Calculated properties

[r²SCAN] GdFeO3-type monostrontium ruthenate: energy of formation = -2.1 eV per atom
[GGA-PBEsol] cubic Rh4Hf4Sb3As (space group P-43m): calculated band gap = 1.1 eV
[GGA-PBEsol] Heusler Co2MnSi, biaxial ε∥ = -2%, (111) plane: volume = 10 Å³ per atom [experiment: unstrained Co2MnSi (Fm-3m): volume = 11.09 Å³/atom (diffraction)]
[GGA-PBEsol] hexagonal ZnCaOTe (space group P63mc), lattice fixed to that of SrZnOTe: elastic constant C33 = 46.91 GPa, elastic constant C44 = 9.75 GPa, Poisson's ratio (Hill average) = 0.271, longitudinal speed of sound in a polycrystal = 3.425 km/s, transverse speed of sound in a polycrystal = 1.920 km/s, elastic Debye temperature = 223.9 K
[SevenNet-0 (machine-learned potential)] ZnB4O7 (space group Cmcm): volume = 8 Å³ per atom
[HSE12s] tetragonal TaBa2O4 (space group I4/mmm), uniaxial strain ε = -1.6% along [001]: density of states within about 0.2 eV of the Fermi level = 0.246 states/eV per atom, energy relative to the unstrained cell = 2.405 meV/atom, uniaxial stress, positive in tension = -2.768 GPa
[BEEF-vdW] monoclinic TaPtF6 (space group C2/m) (remark: doubtful: it includes the strain energy of another functional's geometry): energy of formation = -2.3 eV per atom
[optB88-vdW] tetragonal NbBiBa2O6 (space group I4/m): calculated smallest direct gap = 2.295 eV [experiment: NbBiBa2O6 (double perovskite, R-3): smallest direct gap = 3.24 eV (film, UV-vis transmission and reflection)]
[r²SCAN] rhombohedral PbBi2SrO6 (space group R3): density = 8.218 g/cm³, mean distance to the nearest neighbour = 2.237 Å, lattice constant a = 6.103 Å, lattice constant c = 15.20 Å, mean distance from the Pb site to its 6 nearest neighbours = 2.220 Å
[HSE06] orthorhombic HfNa2Cs2Se4 (space group C222), lattice fixed to that of Cs2Ag2HfSe4: calculated smallest direct gap = 3.636 eV
[PET-OMat-S (machine-learned potential)] tetragonal Al2Ru (space group I4/mmm), biaxial ε∥ = +0.75%, (100) plane: volume = 14 Å³ per atom
[r²SCAN] monoclinic W5Nb (space group C2/m): volume = 16 Å³ per atom